Computed values

In experiments on ZrSiO4 (body-centred tetragonal, I41/amd), the band gap is 6.5 eV (approximate). HSE06 predicts that ZrSiO4 (zirconium(IV) silicate) (space group C2, no. 5) has a computed band gap of 6.40 eV.
HSE06@PBE predicts that HfZr2S6 (space group P-3m1, no. 164) (shear strain of +1.5% between the [1-100] and [11-20] directions) has a computed band gap of 1.83 eV.
Experimentally, unstrained V4GaS8 (F-43m) has a band gap of 0.2 eV (single crystal, 300 K, extrapolation of the optical conductivity edge). PBE predicts that cubic V4GaS8 (uniaxially strained by +2.4% along [001]) has a computed band gap of 0.00 eV.
HSE06 predicts that InAlO3 (space group P63/mmc, no. 194) has a computed band gap of 3.76 eV.
PBE predicts that HfSiC2 (space group R3m, no. 160) has a computed band gap of 1.26 eV.
Experiment gives TlBr (Pm-3m) a band gap of 2.7 eV. LDA gives CsCl-type thallium monobromide a computed band gap of 1.52 eV.
PBEsol predicts that SnSi4C5 (space group R3m, no. 160) (uniaxially strained by -0.8% along [1-100]) has a computed band gap of 0.49 eV.
PBEsol predicts that Ru5CoSi2Ge (space group Amm2, no. 38) has a computed band gap of 0.00 eV.
PBE0@PBE predicts that Li2NbBiO6 (space group R-3) (+1.5% uniaxial strain along [0001]) has a computed band gap of 3.60 eV.
PBEsol predicts that TaBi2VO10 (space group Amm2) has a computed band gap of 0.00 eV.
PBE predicts that NbZrTi2O8 (space group I-4m2, no. 119) has a computed band gap of 0.00 eV.
GW (G₀W₀@PBE) gives Na2H2OS (space group Pm, no. 6) a computed band gap of 5.34 eV.
LDA predicts that an isolated sheet of VSn2S6 (strained +2% along both in-plane axes) has a computed band gap of 0.00 eV.
PBEsol gives Hf3CN2 (space group P6322, no. 182) a computed band gap of 0.00 eV.
In the lab, unstrained ZnS (phase not stated) shows a band gap of 3.54 eV (bulk). PBEsol gives ZnS (zinc monosulfide) (space group P3m1, no. 156) ((0001) plane strained biaxially by -2%) a computed band gap of 2.12 eV.
Experiment gives unstrained Gd2CuO4 (I4/mmm) a band gap of 1.41 eV (powder, diffuse reflectance). r²SCAN predicts that Gd2CuO4 (gadolinium copper oxide) (space group I4/mmm, no. 139) ((001) plane strained biaxially by +3%) has a computed band gap of 0.00 eV.